Simulation summary

Within r²SCAN, Mo3Al8 [C2/m] is found to have a V/N of 14.9 Å³/atom.
Within rVV10, Ti2TaNbN4 [Pmm2] is found to have a ΔHf of -1.41 eV per atom.
Au9Ag2NiIn3 [P3m1] was studied in PBE, where its mean density of states in a window of roughly ±0.4 eV centred on EF equals 0.431 states/eV per atom.
PbSrSn2O6 [Fm-3m] was studied in LAK, where its calculated energy band gap equals 2.66 eV.
Within r²SCAN, rock-salt titanium nitride is found to have a V/N of 9.5 Å³/atom. In experiments on it, the volume is 9.51 Å³/atom (diffraction).
WMoO6 [P4212] was studied in PBE, where its me* equals 0.20 mₑ.
Within PBE, HfZrO4 [P-4m2] (+3% uniaxial strain along [001]) is found to have a mean electronic dielectric constant ε∞ of 5.186, a static refractive index n(0) averaged over directions of 2.277 and a Δn (ne − no) of -0.138.
Within HSE06, a two-dimensional structure of WHfSTe3 (remark: doubtful: this k-mesh is coarse for a metal) is found to have an E_vac − EF of 5.00 eV.
Within PBEsol, Th2Ag [I4/mcm] is found to have a mean density of states in a window of roughly ±0.2 eV centred on EF of 1.258 states/eV per atom, a G_Hill of 28.07 GPa, a polycrystalline Young's modulus (Hill) of 75.60 GPa, an elastic constant C11 of 117.7 GPa, an elastic constant C12 of 69.10 GPa and an elastic constant C13 of 63.67 GPa.
Within PBEsol, AuGa3 [Pm-3n] (pressurized to 2.5 GPa) is found to have a V/N of 17.0 Å³/atom.
Within rev-vdW-DF2, a two-dimensional structure of Sn2Ge2SSe3 (+1% in-plane biaxial strain) is found to have a strain energy of 1.093 meV atom⁻¹ and an avg. in-plane σ2D (tension > 0) of 0.913 N/m.
A two-dimensional structure of SnSSe was studied in LDA, where its mean nearest-neighbor separation equals 2.603 Å, its vertical distance between the top and bottom atoms equals 3.044 Å, its lattice constant a equals 3.687 Å and its mean Sn-site bond distance (CN = 6) equals 2.618 Å.